Computed values

compound; symmetry; system; functional; remark; total magnetic moment per atom [Bohr magnetons per atom]; measured
cerium monotelluride; No. 225; (001)-oriented surface, 6.2 Å film; PBEsol; -; 0.56; -
hcp nickel; -; (10-10)-oriented surface, 4.2 Å film; PBEsol; -; 0.72; -
Ir2Co3; C2/m; -; PBEsol; doubtful; 0.99; -
CoCl2; -; sheet; PBE; -; 1.00; -
KCrSb2S7; No. 5; -; r²SCAN; -; 0.27; -
orthorhombic yttrium orthochromite; -; -; PBE+U; not the ground state; 0.60; -
TiTa2NbO8; Imm2; -; HSE03; doubtful; 0.12; -
EuAl4; No. 139; -; r²SCAN; -; 1.40; saturation moment per atom 1.36 μB (tetragonal BaAl4-type, single crystal, in a saturating field, 2 K, magnetisation versus field)
NiFe; -; thin film exposing the (110) face, about 9 Å thick ({100} on the underlying cubic axes); PBE; -; 1.69; -
CoFe; No. 187; (11-20)-oriented surface, 3.7 Å film; PBE; not the ground state; 2.33; -
half-Heusler MnNiAs; -; (110)-oriented surface, 6.0 Å film; r²SCAN; -; 1.35; -
manganese(II) selenide; -; thin film exposing the (001) face, about 10 Å thick; PBEsol; -; 2.04; -
Cs2IrCl6; Fm-3m; (111) surface, 17.5 Å film; PBEsol; -; 0.11; -
NiAs-type manganese monoarsenide; -; -; PBE; -; 1.40; saturation moment per atom 1.7 μB (NiAs type, 0 K)
L10 MnGa; -; (110)-oriented surface, 3.8 Å film; PBEsol; -; 1.71; -
rutile vanadium(IV) oxide; -; (100)-oriented surface, 6.8 Å film; PBEsol; -; 0.33; -
NaLiMnTa3O8; No. 160; -; r²SCAN; -; 0.14; -
CoAg; P-6m2; (11-20) surface, 6.7 Å film; PBEsol; -; 0.84; -
MnGaGe; P4/nmm; -; PBE; -; 0.62; saturation moment per atom 0.553 μB (Cu2Sb type)
Pd2Ni3; No. 12; -; PBE; -; 0.54; -
MgFeB4; P6/mmm; -; PBE; -; 0.38; -
MoNiSi; No. 216; -; r²SCAN; -; 0.64; -
GdYAl2O6; No. 155; -; r2SCAN+rVV10; -; 0.70; -
MnCoSi; No. 62; (001)-oriented surface, 6.8 Å film; PBEsol; -; 1.25; -